[PBEsol] Sc3As2Se (space group No. 15): ΔH_f = -1.55 eV per atom
[PBEsol] zinc-blende BP: volume per atom = 11.6 A^3/atom [lab value: volume 11.77 Å³/atom (diffraction)]
[HISS] ZrS2I2 (space group No. 2), freestanding sheet, 3-layer stack: electron affinity (EA) = 4.34 eV
[PBEsol] Rb2CrCl4 (space group I4/mmm): electronic DOS in a window of about ±0.2 eV centered on the Fermi energy = 0.126 states/eV per atom, spin polarization ratio near the Fermi energy = 100 %, largest atomic spin magnetic moment = 3.530 Bohr magnetons [lab value: ordered moment 3.8 μB (K2NiF4 type, for Cr, 4.3 K, neutron scattering)]
[r²SCAN+rVV10] NbW3Co4Ge4 (space group Pm): volume per atom = 13.2 A^3/atom
[r2SCAN] LaIrAs2 (11-20) surface (space group No. 166), film thickness 8.1 Å: work function = 3.84 eV
[r²SCAN50] Ba2H3I (space group P-3m1): calculated largest energy gap near the Fermi level = 5.528 eV, calculated ε(lowest unoccupied) − ε(highest occupied) = 5.528 eV
[r2SCAN] TiPt5 (space group Cmmm), (100) surface, 7.7 Å film: electronic DOS in a window of about ±0.2 eV centered on the Fermi energy = 0.790 states/eV per atom